r²SCAN run on tetragonal Ni₂CaAs₂ (space group I4/mmm) finished: G-modulus = 46 GPa, Young's modulus (Y) = 117 GPa
HSE run on stannite-type CdCu₂SiTe₄ finished: theoretical minimum vertical gap between the valence and conduction bands = 1.32 eV, density = 5.72 g/cm³, E_compound − E_competing phases = -12 meV per atom; vs measured: density = 5.8811 g/cm³ (tetragonal, calculated from X-ray cell)
r²SCAN run on tetragonal Al₅Ti₂Zr (space group I4/mmm) finished: E_f = -0.5 eV atom⁻¹
r2SCAN+U run on monoclinic WHgO₄ (space group C2/c) finished: bulk modulus B = 81 GPa; vs measured: bulk modulus = 72.7 GPa (powder, high-pressure X-ray diffraction to 16 GPa)
r2SCAN+rVV10 run on Mn3N (space group P6322) finished: cell volume per atom = 12 A^3/atom
HSE run on monoclinic Y₂Cl₃ (space group C2/m) finished: theoretical band gap E_g = 1.2 eV; vs measured: optical gap = 1.14 eV (at room temperature, from optical reflectance, on a pressed powder)
r²SCAN run on Ca2Au4Ga3 (space group C2/m) finished: net magnetic moment μ = 0.0 μB per atom
HSE run on monoclinic Rb₂TeSe₄ (space group C2/m) finished: theoretical band gap E_g = 1.7 eV
r²SCAN run on ScAl3N4 (space group Amm2), (124) surface finished: surface energy = 1.9 J/m²
r²SCAN run on tetragonal Sn₂Sc (space group I4₁/amd) finished: bulk modulus B = 69 GPa
HSE06 with spin-orbit coupling run on orthorhombic TaZrSb (space group Pnma) finished: theoretical band gap E_g = 0.0 eV
r2SCAN+U linear response run on NaFeO2 (space group Pna21), transition: Néel finished: mean-field T_N from linear-response exchange constants = 1097 K, Curie-Weiss temperature from linear response = -1054 K, spin-wave bandwidth (linear response) = 121 meV, magnon velocity v_m calculated by the linear-response method = 36.3 km/s
r2SCAN+DMFT at 600 K with a fixed double counting, paramagnetic run on BaPt2As2 (space group P4/nmm), double counting: fixed, bands: r2scan, kelvin: 600 finished: gap in the paramagnetic DMFT spectral function = 0.0 eV, m*/m_band (DMFT) = 1.04, γ per formula unit (DMFT) = 6.8 mJ/(mol K²), maximum persistent local moment μ_loc (one Cartesian component, paramagnetic DMFT) = 0.05 μ_B, highest DMFT-calculated instantaneous local moment along the quantization axis = 0.91 μ_B
r²SCAN run on antifluorite Rb₂Se finished: cell volume per atom = 43 A^3/atom; vs measured: volume = 42.97 Å³/atom (diffraction)
r²SCAN run on 6H-A phase of NiBa₃Sb₂O₉ finished: maximum local magnetic moment = 1.68 μ_B, magnetic polarization J = 0.00 T, energetic preference for ferromagnetism over the lowest-lying alternative ordering = -16 meV per magnetic atom
r2SCAN+U run on orthorhombic VB₂O₄ (space group Pbcn) finished: cell volume per atom = 10 A^3/atom
r2SCAN+rVV10 run on SiAs4Se8 (space group F-43m), (311) surface finished: surface energy = 0.3 J/m²
r²SCAN run on BaMn2O3 (space group Immm) finished: bulk modulus B = 114 GPa
r²SCAN run on orthorhombic AlGaMn (space group Amm2) finished: net magnetic moment μ = 0.0 μB per atom
HSE run on Cd5TeS4 (space group I-4m2) finished: theoretical minimum vertical gap between the valence and conduction bands = 1.39 eV; vs measured: CdS0.8Te0.2 (alloy, wurtzite, P63mc): optical gap = 2.0 eV (film, direct allowed transition, optical transmission)
r²SCAN run on zircon-type ScVO4 (space group I41/amd) finished: bulk modulus B = 164 GPa; vs measured: bulk modulus = 178 GPa (zircon, 300 K, high-pressure powder XRD)
r2SCAN+U run on MgCrV(PO4)2F2 (space group P-1) finished: E_f = -2.7 eV atom⁻¹
r²SCAN run on monoclinic Ca₄SrO₅ (space group C2/m) finished: cell volume per atom = 14 A^3/atom
r²SCAN run on rhombohedral Al₄Ir₂Mn (space group R-3m) finished: density = 8.72 g/cm³, E_compound − E_competing phases = -63 meV per atom, cohesive energy per atom = 5.40 eV atom⁻¹, electronic density of states at the Fermi level N(E_F) = 0.26 per eV per atom
r²SCAN run on InGa2AlO6 (space group P-1) finished: bulk modulus B = 170 GPa
GGA-PBEsol run on cubic BiCoTi (space group F-43m) finished: G-modulus = 60 GPa, Young's modulus (Y) = 158 GPa
r²SCAN run on ZrCoGa (space group P-62m) finished: cell volume per atom = 15 A^3/atom
HSE run on triclinic Ga₃InO₆ (space group P-1) finished: theoretical minimum vertical gap between the valence and conduction bands = 3.78 eV; vs measured: In0.5Ga1.5O3 (alloy, monoclinic beta-Ga2O3 type (dominant), C2/m): band gap = 4.55 eV (film)
r²SCAN run on Mn2VGa (space group P4/mmm) finished: E_f = -0.3 eV atom⁻¹
r2SCAN+rVV10 run on tetragonal SnCdCs₂Te₄ (space group I-42m) finished: net magnetic moment μ = 0.0 μB per atom
r2SCAN+DMFT at 600 K with J = 0.88 eV and a fixed double counting, paramagnetic run on orthorhombic CoMnSi (space group Pnma), j: 0.88, double counting: fixed, bands: r2scan, kelvin: 600 finished: gap in the paramagnetic DMFT spectral function = 0.0 eV, maximum persistent local moment μ_loc (one Cartesian component, paramagnetic DMFT) = 2.96 μ_B, highest DMFT-calculated instantaneous local moment along the quantization axis = 3.26 μ_B
r2SCAN+rVV10 run on trigonal Cu₆I₅Br(10-11) surface (space group P3m1) (remark: perhaps lowered by a distortion) finished: surface energy = 0.2 J/m²